First-principles data

- Be3Al2Si6O18 in P6/mcc: rev-vdW-DF2 lattice parameter a 9.281 Å, unit-cell edge length c 9.255 Å; vs expt.: a = 9.212, c = 9.187 Å (beryl)
- rhombohedral CsGeI3 in #160: rVV10 lattice parameter a 8.418 Å, unit-cell edge length c 10.581 Å; vs expt.: a = 8.358, c = 10.61 Å (293 K, diffraction)
- ZrS3 in P21/m: DFT-r2SCAN lattice parameter a 5.185 Å, b 3.650 Å, unit-cell edge length c 9.248 Å, angle β between lattice vectors a and c 97.44 degrees; vs expt.: a = 5.111, b = 3.618, c = 8.973 Å (powder XRD at room temperature, on the paper's own axes)
- C15 ZrFe2 in Fd-3m: r2SCAN+D3 lattice parameter a 7.064 Å; vs expt.: a = 7.04 Å (MgCu2 type (C15))